In5Ga3As8 (space group Pmm2), Pmm2 order with 38% unlike pairs; PBEsol; calculated energy gap: 0.00 eV
MoWS3Te, freestanding sheet, under an in-plane biaxial strain of +0.8%; r2SCAN; m_h* (harmonic average over directions): 2.381 m0; E(ε) − E(0): 1.767 meV per atom; mean in-plane 2D stress (positive = tensile): 1.237 N/m
Ir2Cu3Al3 (space group P3m1), +1.5% biaxial strain in the (0001) plane, other dimensions held; r2SCAN; calculated energy gap: 0.00 eV
BaPbSn2O6 (space group Amm2); GLLB-SC; calculated lowest direct bandgap: 3.167 eV
Sn4PbSe5 (space group I4/m), -1.2% uniaxial strain along [100]; SG4; calculated energy gap: 0.00 eV
triclinic C3H3N7O3 (space group P-1), (100) biaxial strain, ε_∥ = +1.6%, ε_⊥ = 0; r²SCAN+D3(BJ); effective mass of electrons: 8.52 m0
tetragonal La2As4O8BrCl (space group I4/mmm); M06-SX; calculated lowest direct bandgap: 2.042 eV
trigonal AlNiTlF6 (space group P312); r2SCAN; effective mass of electrons: 5.26 m0
CaAg2GeS3Se (space group P21); PBEsol; m_h* (harmonic average over directions): 0.642 m0
GaB3N2P2, sheet, -1% uniaxial strain in its plane, at right angles to a shortest lattice vector; PBEsol; VBM depth below vacuum: 5.17 eV
orthorhombic BAl6P2As5 (space group Imm2), (001) biaxial strain, ε_∥ = +1%, ε_⊥ = 0; PBEsol; effective mass of electrons: 0.32 m0
trigonal CoRbO6Br (space group P312), at the lattice parameters of RbCoO6I; TM; largest atomic spin magnetic moment: 0.638 μ_B
Y3RuPb3Ge2 (space group P-62m), on the lattice of Y3RuGa3Ge2; PBEsol (remark: doubtful); mean density of states in a window of roughly ±0.2 eV centred on E_F: 0.425 states/eV per atom
rhombohedral zinc aluminum selenide (ZnAl2Se4) (space group R-3m), +3% (0001) biaxial strain; r²SCAN+D3(BJ); effective mass of electrons: 0.18 m0
tetragonal GaPt6W (space group P4/mmm); LDA; mean density of states in a window of roughly ±0.2 eV centred on E_F: 0.675 states/eV per atom
tetragonal diiron phosphide (Fe2P) (space group I4/mcm); PBEsol; mean density of states in a window of roughly ±0.4 eV centred on E_F: 0.723 states/eV per atom; spin polarization near the Fermi level: -25.81 %; largest atomic spin magnetic moment: 1.454 μ_B; vs observed: Fe2P (P-62m): ordered moment = 1.7 μB (single crystal, for Fe, 77 K, polarized neutron diffraction at liquid-nitrogen temperature)
tetragonal PdCo3Mn4 (space group P4/mmm); LDA (remark: doubtful: it relaxed to a cell whose proportions differ from the given one's by over 8%); bulk modulus: 188 GPa
orthorhombic MnRuIrMgC (space group Pmmm); HSE06 (remark: not the ground state; without LO-TO splitting); highest-frequency Γ mode without LO–TO splitting: 665 1/cm
cubic AgZrF6 (space group Fm-3m); rSCAN; mean density of states in a window of roughly ±0.2 eV centred on E_F: 0.736 states/eV per atom
SnO (space group Pca21); rev-vdW-DF2; strong optical absorption onset E_onset at 10 μm⁻¹: 2.651 eV; R(589 nm): 26.64 %; refractive index at 589 nm: 3.133; extinction coefficient k at 589 nm: 0.013; refractive index at 193 nm: 1.675; extinction coefficient k at 193 nm: 1.249; vs observed: SnO (P4/nmm): refractive index = 2.78 (at 589 nm)
Mn6O (space group P-31m), -1.5% uniaxial strain along [11-20]; PBEsol; mean density of states in a window of roughly ±0.2 eV centred on E_F: 1.162 states/eV per atom; E(ε) − E(0): 2.043 meV per atom; applied uniaxial stress (σ > 0 for tension): -4.232 GPa
tetragonal V2Ca3O7 (space group I4/mmm); OFR2; formation enthalpy: -2.90 eV per atom
post-perovskite MgGeO3 (space group Cmcm), at 8 GPa; PBEsol; effective mass of electrons: 0.30 m0
orthorhombic KCO2H (space group Cmcm), -2% (100) biaxial strain; r²SCANh; R(589 nm): 4.380 %; refractive index at 589 nm: 1.529; extinction coefficient k at 589 nm: 0.000; refractive index at 193 nm: 1.785; extinction coefficient k at 193 nm: 0.009